When GeO₆Si₂ (C2, no. 5) (+2.4% (001) biaxial strain) is calculated with rigid-ion Morse (force field), the strain energy Es is 3.475 meV atom⁻¹ and the average of the two in-plane principal stresses (tension taken as positive) is 1.631 GPa.
When SnO2 (P63/mmc) is calculated with GGA-PBEsol, the V/N is 28.8 Å^3/atom. In experiments on SnO2 (P42/mnm), the volume is 11.92 Å³/atom (diffraction).
We ran DFT-LDA on AsB₃O₆ (C2, no. 5) and found that its wavenumber of the lowest-lying optical phonon at the Brillouin zone centre (negative if imaginary) is 140.4 cm-1.
When Cd₅SSe₆Zn₂ (R3m, no. 160) (+4.5% (101̄0) biaxial strain) is calculated with GGA-PBEsol, the strain along the (101̄0) plane normal is -4.510 %.
When hexagonal InGaO3 (P63/mmc) (-1.5% uniaxial strain along [0001]) is calculated with GGA-PBEsol, the hole effective mass mh* harmonically averaged over directions is 1.516 m₀, the strain energy Es is 1.673 meV atom⁻¹ and the uniaxial stress σ (positive in tension) is -2.879 GPa.
When CoFe₂Ni (P4/mmm, no. 123) (+0.5% (100) biaxial strain) is calculated with PET-OMat-S (machine-learned potential), the V/N is 11.4 Å^3/atom.
We ran SevenNet-l3i5 (machine-learned potential) on Ge₂HfO₈Zr (Cm, no. 8) and found that its isotropic shear modulus μ (Hill approximation) is 51.84 GPa, its polycrystalline Young's modulus (Hill) is 140.6 GPa, its ν_VRH is 0.356, its polycrystalline P-wave velocity is 6.355 km/s, its shear sound speed (polycrystalline) is 3.004 km/s and its θD from elastic constants is 427.1 K.
When V3CN2 (R32) is calculated with MACE-MPA-0 (machine-learned potential), the incompressibility is 329 GPa.
When Ti₂W (Cmmm, no. 65) is calculated with GGA-PBE (remark: doubtful: it includes the strain energy of another functional's geometry), the ΔHf is 0.06 eV per atom.
When W2Zr2S5Se3 (P3m1) (on the lattice of W2Mo2S5Se3) is calculated with vdW-DF-cx, the calculated bandgap is 0.00 eV.
We ran GGA-PBE on MoPt (P6̄m2, no. 187) and found that its density of states within about 0.2 eV of the Fermi energy is 0.784 states/eV per atom and its mean Fermi speed is 5.531 10⁵ m/s.
We ran GGA-PBE on AsCd (Fm3̄m, no. 225) and found that its incompressibility is 61 GPa.
When LaNi₂Sn₂ (I4/mmm, no. 139) is calculated with DFT-LDA, the V/N is 19.7 Å^3/atom.
We ran GGA-PBE on CoZr3Ni2Si3 (P3m1) (-3% biaxial strain in the (0001) plane) and found that its density of states within about 0.2 eV of the Fermi energy is 0.503 states/eV per atom, its strain energy Es is 16.43 meV atom⁻¹ and its average of the two in-plane principal stresses (tension taken as positive) is -5.013 GPa.
We ran GGA-PBEsol on Si₆Sn₅ (C2/c, no. 15) and found that its V/N is 21.3 Å^3/atom.
We ran RPBE on rock-salt HfN (Fm-3m) and found that its V/N is 12.0 Å^3/atom. Measurements on it find a volume of 11.53 Å³/atom (diffraction).